Compound & Symmetry & experiment & Theory & Atomic volume [A^3/atom] \\
\hline
Ba$_{2}$TaSbO$_{6}$ & R3 & - & r2SCAN & 16.1 \\
Ba$_{2}$MnCd$_{3}$Sb$_{4}$ & P3m1 & - & r²SCAN+rVV10 & 31.6 \\
PdGeSe & P213 & - & r²SCAN+rVV10 & 18.5 \\
B2 TbMg & - & volume 26.96 Å³/atom (diffraction) & r2SCAN & 27.5 \\
BiSnTe & P$\bar{3}$m1 & - & r²SCAN+rVV10 & 34.2 \\
KYCdTe$_{3}$ & R3m & - & r²SCAN+rVV10 & 35.0 \\
La$_{2}$UO$_{6}$ & Immm & - & r2SCAN & 14.1 \\
OsO$_{2}$Cl & P4/mmm & - & PBEsol & 16.9 \\